DFT results

Within PET-OMat-S (machine-learned potential), half-Heusler NiMnSb (F-43m) is found to have an atomic volume of 17.2 A^3/atom. In experiments on NiMnSb (F-43m), the volume is 17.35 Å³/atom (diffraction). Within DFT (PBE), ordered Hg0.5Zn0.5S (P2) (+2.4% [001] uniaxial strain) is found to have a calculated Eg^dir of 0.702 eV. ordered W0.25Mo0.75S2 (P-6m2) ((0001) in-plane biaxial strain of -0.8%) was studied in rVV10, where its ΔE vs. the undeformed cell equals 1.971 meV atom⁻¹ and its mean in-plane normal stress in the tension-positive convention equals -2.145 GPa. Within optB86b-vdW, ScBi2S4I (P4/mmm) is found to have a N(E) within ~0.2 eV of EF of 0.136 states/eV per atom. Within DFT (PBEsol), Ni2Cu (I4/mmm) is found to have a N(E) within ~0.2 eV of EF of 1.464 states/eV per atom, a mean Fermi velocity ⟨vF⟩ of 2.187 10⁵ m/s, a spin polarization P close to the Fermi level of -70.15 % and a maximum site-projected spin moment of 0.490 μB. MnRuAs (P-62m) (at 6 GPa) was studied in DFT (PBE), where its magnetic moment equals 1.31 μB per atom. As measured, MnRuAs (Fe2P type, P-62m) at ambient pressure has a saturation moment per atom of 1.3 μB. Within PBE+D3, Ge3Si3N8 (P-6) (-1.5% biaxial strain in the (0001) plane) is found to have a mh* (harmonic average over directions) of 1.272 m_e. Within DFT (PBEsol), ScCuCr2S4 (P4/mmm) (remark: doubtful: it includes the strain energy of another functional's geometry) is found to have an E_f of -0.67 eV/atom. PdCoSi4 (P4/mmm) ((001) in-plane biaxial strain of +1.5%) was studied in DFT (PBEsol), where its unit cell dimension a equals 3.842 Å, its unit-cell parameter c equals 5.728 Å, its mass density equals 5.453 g/cm3, its average nearest-neighbour interatomic distance equals 2.347 Å, its shortest bond length from Co to its first coordination sphere equals 2.321 Å and its largest Co–ligand distance in the first coordination shell equals 2.321 Å. Within DFT (PBE), ordered CdS0.25Se0.25Te0.5 (Pm) is found to have a calculated Eg^dir of 0.185 eV. Within PET-OMAD-S+D3(BJ) (machine-learned potential), ZrPCl (P3m1) (biaxially strained by +2.4% in the (0001) plane, cell otherwise fixed) is found to have a ΔE vs. the undeformed cell of 9.849 meV atom⁻¹ and a mean in-plane normal stress in the tension-positive convention of 2.917 GPa. Within GFN1-xTB (tight binding), Cu (Fm-3m) is found to have a longitudinal sound speed in the polycrystalline material of 3.576 km/s, a polycrystalline transverse sound velocity of 1.552 km/s and a Debye temperature derived from elastic moduli of 216.8 K. Measurements on it find a longitudinal speed of sound of 4760 m/s, or 4.76 km/s (fcc), a transverse speed of sound of 2.26 km/s (polycrystal, 293 K) and a Debye temperature of 343 K (compiled low-temperature limit). Within DFT (PBEsol), Hf (Fm-3m) is found to have a mass density of 13.80 g/cm3, an average nearest-neighbour interatomic distance of 3.120 Å, a unit cell dimension a of 4.413 Å and a mean distance between the hafnium site and the 12 closest atoms of 3.120 Å. In experiments on Hf (α, hexagonal, P63/mmc), the density is 13.31 g/cm³ (293 K). Within DFT (PBEsol), zinc blende GaSb is found to have an E_f of -0.14 eV/atom. When it is measured, the formation enthalpy is -41.8 kJ/mol, or -0.217 eV/atom (298 K). Zr2NS (R-3m) was studied in DFT (PBE), where its N(E) within ~0.2 eV of EF equals 0.387 states/eV per atom and its mean Fermi velocity ⟨vF⟩ equals 5.673 10⁵ m/s. In2Ga4As5Sb (P3m1) was studied in PBE+D3, where its E_f equals -0.24 eV/atom.